Calculated properties

* B2 TiRu in Pm-3m, (1 1 0) facet, 8.6-Å-thick slab: PET-OMat-S (machine-learned potential) E_surf 2.52 J/m2
* orthorhombic W3GeSi5 in Fmm2, (1 0 0) facet, 4.6-Å-thick slab: r2SCAN+SOC (remark: doubtful: it includes the strain energy of another functional's geometry) E_surf 2.21 J/m2
* Sn3Ge3H2, sheet: DFT (r2SCAN) density of states N(E) averaged over approximately EF ± 0.2 eV 0.049 states/eV per atom
* L11 NiCu, neutral vacancy on the Ni sublattice (VNi), 32-atom simulation cell, Cu-rich chemical potentials: DFT-PBEsol energy of formation 1.70 eV
* tetragonal SnCuO2 in P4mm, sheet, 2 layers thick: rVV10 cleaving energy 0.42 J/m2
* rhombohedral GaScAl2O6 in R3: RPBE (remark: doubtful: it includes the strain energy of another functional's geometry) E_form -2.55 eV atom⁻¹
* In2Al2As3Sb in R3m, Si substituting for Sb, 1 in 4: DFT-PBEsol (remark: doubtful: the moment doesn't fit the electron count, so bands are partly filled on this k-mesh) cell spin magnetic moment 0.558 μB, highest spin magnetic moment among all atomic sites 0.051 μB
* trigonal Tl9SbAs2S9 in P3m1: HSE06@PBE computed band gap 1.95 eV
* orthorhombic GeTiO4 in Cmmm, (1 0 0) facet, 16.2-Å-thick slab: DFT-PBEsol (remark: doubtful: it includes the strain energy of another functional's geometry) E_surf 0.69 J/m2
* HfTa2C3 in Immm, under -1.5% of biaxial strain in the (001) plane ({110} on the underlying cubic axes): DFT (LDA) lattice parameter a 3.104 Å, lattice constant b 4.395 Å, unit-cell parameter c 9.550 Å
* tetragonal IrPtO4 in P-421m: SevenNet-0 (machine-learned potential) (remark: without LO-TO splitting) highest-frequency Γ mode without LO–TO splitting 681 cm-1
* monoclinic MgCd2HgSe4 in Cm, (0 1 0) facet, 4.3-Å-thick slab: HSE06@PBE computed direct band gap 2.703 eV
* NaCuSe in P4/nmm, (100) surface, 10.1 Å film: hybrid DFT (HSE06) computed direct band gap 1.112 eV
* SnSi2CGe2 in Imm2: DFT-PBEsol E_form 0.37 eV atom⁻¹
* half-Heusler ScNiSb in F-43m, neutral Sb interstitial, 24-atom cell, from the pure elements: DFT (LDA) (remark: doubtful: it includes the strain energy of another functional's geometry) energy of formation 4.60 eV
* PbSnSSe in R3m, (11-20) surface, 10.7 Å film: DFT (LDA) IP 4.60 eV
* orthorhombic TiIrO4 in Cmmm, (0 1 0) facet, 9.8-Å-thick slab: PW91 density of states N(E) averaged over approximately EF ± 0.2 eV 0.508 states/eV per atom
* Fe2Ni3 in C2/m, (100) surface, 10.7 Å film: DFT (LDA) computed band gap 0.00 eV
* hexagonal cesium calcium bromide in P63/mmc, (10-10) facet, 6.7-Å-thick slab: DFT-PBEsol conduction band minimum below the vacuum level 1.76 eV
* reidite (zirconium silicate) in I41/a, (0 0 1) facet, 13.1-Å-thick slab: rigid-ion Morse (force field) E_surf 1.73 J/m2
* Sb3As in R-3m: DFT-PBE average volume per atom 30.0 A^3/atom
* PtNiSi in F-43m, Cu substituting for Pt, 1 in 8: vdW-DF-C09 density of states N(E) averaged over approximately EF ± 0.4 eV 0.475 states/eV per atom
* Cs2SiCl3F3 in Fmm2: DFT (LDA) me* 0.57 m₀
* In2AlSb3 in I-4m2: DFT (r2SCAN) lattice parameter a 4.538 Å, unit-cell parameter c 19.32 Å
* orthorhombic chromium monoboride in Cmcm: DFT-PBEsol density of states N(E) averaged over approximately EF ± 0.2 eV 0.695 states/eV per atom, mean Fermi velocity ⟨vF⟩ 3.290 10⁵ m/s
* orthorhombic MgSn2O3 in Cmc21, sheet, 2 layers thick: revPBE+D3(BJ) conduction band minimum below the vacuum level 3.54 eV
* δ-tungsten mononitride in P-6m2: DFT-PBE average volume per atom 10.4 A^3/atom [measured: volume 10.23 Å³/atom (diffraction)]
* monoclinic Ba2LaNbO6 in C2/m, neutral vacancy on the La sublattice (VLa), 40 atoms per supercell: DFT (r2SCAN) cell spin magnetic moment 3 μB, highest spin magnetic moment among all atomic sites 0.598 μB
* trigonal In3GaN4 in P3m1, Al-on-Ga substitution (AlGa), 1 out of 4: DFT-PBEsol (remark: doubtful: it includes the strain energy of another functional's geometry) substitutional energy -1.55 eV
* trigonal TaW2 in P-3m1, (10-10) facet, 7.9-Å-thick slab: DFT (r2SCAN) computed band gap 0.00 eV
* hexagonal GdPt2Sn in P63/mmc, Al-on-Sn substitution (AlSn), 12.5% Al doping: DFT-PBEsol density of states N(E) averaged over approximately EF ± 0.4 eV 0.491 states/eV per atom, DOS spin polarization near EF -8.75 %, cell spin magnetic moment 56.92 μB, highest spin magnetic moment among all atomic sites 6.815 μB
* B1 sodium bromide, (1 1 0) facet, 4.2-Å-thick slab: DFT (r2SCAN) E_surf 0.28 J/m2 [measured: NaBr (Fm-3m): surface energy 0.178 J/m² ((001) face, extrapolated to 0 K, cleavage or contact angle)]